DFT results

[DFT-PBEsol] In2BiTe (R-3m), neutral Bi interstitial, 28-atom cell, from the pure elements: formation energy = 1.40 eV
[r2SCAN+D3(BJ)-ATM] Al3La9O2 (No. 164): density of states within about 0.4 eV of the Fermi level = 0.847 states/eV per atom
[DFT-HSE06] Ga3Pd2Sr (No. 191), neutral missing Sr atom, 36-atom host supercell: density of states within about 0.4 eV of the Fermi level = 0.401 states/eV per atom
[DFT-PBEsol] Au2Ba2Sn (No. 71): elastic Debye temperature = 159.8 K
[DFT-PBEsol] Pt2Th(0 0 1) (No. 139), 7.2 Å thick: calculated band gap = 0.00 eV; vs experiment: bulk Pt2Th (I4/mmm): band gap = 0 eV (metallic, no gap)
[DFT-PBEsol] TiRhCuSn (F-43m), Hf substituting for Ti, 1 in 8: substitution energy = -0.13 eV
[MS-PBEl] ZrNbW4 (F-43m), neutral Nb-on-W antisite, 24-atom cell, from the pure elements: formation energy = 0.04 eV
[r2SCAN+rVV10] beta-B3Si, Rh-for-Si substitution (site 1 of 2), sublattice concentration 1/8: substitution energy = 1.33 eV
[DFT-PBEsol] Ge3PtTe4Y8 (No. 166), Lu-for-Y substitution (next to 3 Ge and 3 Te), sublattice concentration 1/16: substitution energy = 0.33 eV
[DFT-HSE06] D022 VAl3 (I4/mmm), Si substituting for V, 1 in 9: substitution energy = 4.16 eV
[rMS-RPBEl] CNb6P2 (No. 12), vanadium-for-Nb substitution (14-fold site), sublattice concentration 1/18: density of states within about 0.4 eV of the Fermi level = 0.463 states/eV per atom
[rev-vdW-DF2] Co3Rh3W2 (No. 187), neutral missing W atom (site 2 of 2), 24-atom host supercell: density of states within about 0.4 eV of the Fermi level = 0.995 states/eV per atom, spin polarisation near the Fermi level = -26.84 %, net spin moment of the cell = 9.586 μB, largest spin moment on one atom = 1.217 μB
[DFT-HSE06] Al5Mn2Sc (No. 139), neutral missing Sc atom, 32-atom cell, chemical potentials of the pure elements (remark: doubtful: it includes the strain energy of another functional's geometry): formation energy = 2.56 eV
[DFT-r2SCAN] ordered Ge0.75Si0.25 (No. 59), neutral missing Si atom, silicon-rich, 32 atoms/cell: formation energy = 3.13 eV
[DFT-r2SCAN] ZrIr2Pd (P4/mmm), Sc substituting for Zr, 1 in 8: lattice constant a = 3.986 Å, lattice constant c = 3.915 Å, mean distance from the doped site to its 12 nearest neighbours = 2.797 Å, change in volume per atom = -0.349 %
[DFT-PBEsol] 8H-carborundum, Fe-for-Si substitution (site 1 of 4), x_Fe = 12.5%: calculated gap between filled and empty levels = 0.069 eV